Computed values

rhombohedral Sr<sub>2</sub>TeS (space group No. 166)
functional: r2SCAN+rVV10
volume: 31.8 Å³/atom

monoclinic Zn<sub>2</sub>Ge<sub>2</sub>SbP<sub>3</sub> (space group No. 5)
functional: r²SCAN
volume: 21.8 Å³/atom

tetragonal Zn<sub>8</sub>Ga<sub>15</sub>Ge<sub>8</sub>SbN<sub>32</sub> (space group No. 82)
functional: r2SCANh
volume: 11.5 Å³/atom

rhombohedral Cr<sub>8</sub>HfMo<sub>7</sub>F<sub>48</sub> (space group No. 148)
functional: r2SCAN+U
volume: 13.1 Å³/atom

rhombohedral Ga<sub>4</sub>C<sub>3</sub> (space group No. 166), without spin polarization
functional: r²SCAN
volume: 12.3 Å³/atom

MgZn3Te4 (space group P-43m)
functional: r2SCAN+rVV10
volume: 29.4 Å³/atom

rhombohedral LiTi<sub>2</sub>V<sub>3</sub>O<sub>8</sub> (space group No. 166)
functional: r2SCAN+U
volume: 10.6 Å³/atom

A15 Mo<sub>3</sub>Si
functional: r²SCAN
volume: 14.6 Å³/atom
observed: volume = 14.64 Å³/atom (diffraction)